Calculated properties

Cu3P4S3I3 in Pnma | HSE06 | theoretical minimum direct band gap 2.50 eV
GaGe2Lu3Mg2O12 in I41/acd | HSE06 | theoretical minimum direct band gap 5.14 eV
GaPo2Rb in C2/c | HSE06 | theoretical minimum direct band gap 1.18 eV | theoretical fundamental gap including spin–orbit effects 0.52 eV
AsN3Th3 in R-3 | HSE06 | theoretical minimum direct band gap 1.09 eV | theoretical fundamental gap including spin–orbit effects 1.00 eV
calcite LuBO3 in R-3c | r2SCAN | theoretical minimum direct band gap 6.11 eV
O4PaY in R-3m | HSEsol | theoretical minimum direct band gap 3.99 eV | crystal density 8.28 g cm⁻³ | formation energy ΔE_cp relative to the most competing phases 94 meV/atom
Mo3N6O6Sr3Y2 in Ia-3 | HSE06 | theoretical minimum direct band gap 3.52 eV | theoretical fundamental gap including spin–orbit effects 3.51 eV
Cu2ZnTiS4 in I-4 | HSE06 | theoretical minimum direct band gap 2.21 eV | crystal density 3.97 g cm⁻³ | formation energy ΔE_cp relative to the most competing phases 52 meV/atom
AsNd3Te3 in I4132 | HSE06 (remark: 4f levels left out) | theoretical minimum direct band gap 0.46 eV
TiGe3O6 in R3 | HSE06 | theoretical minimum direct band gap 2.59 eV | theoretical fundamental gap including spin–orbit effects 2.46 eV
As4Mg2SiSn in I-4 | HSE06 | theoretical minimum direct band gap 1.90 eV
T-YTaO4 in I41/a | HSE06 | theoretical minimum direct band gap 6.38 eV; vs experiment: YTaO4 (C2/c): band gap = 5.0 eV (transmittance)
Co2Sb2ScTa in I-42d | HSE06 | theoretical minimum direct band gap 1.54 eV
HoSe2Tl in R-3m | HSE06+D3 (remark: 4f levels left out) | theoretical minimum direct band gap 2.52 eV | theoretical fundamental gap including spin–orbit effects 1.49 eV
double perovskite CaMoO6Sr2 | HSE06 | theoretical minimum direct band gap 3.83 eV | theoretical fundamental gap including spin–orbit effects 3.78 eV; vs experiment: optical gap = 2.7 eV (at room temperature, from the onset of optical absorption)
GdKO2 in R-3m | HSE06 | theoretical minimum direct band gap 5.42 eV | theoretical fundamental gap including spin–orbit effects 5.34 eV | crystal density 5.67 g cm⁻³ | formation energy ΔE_cp relative to the most competing phases -146 meV/atom; vs experiment: density = 5.65 g/cm³ (α-NaFeO2 type, powder, directly measured, not X-ray density)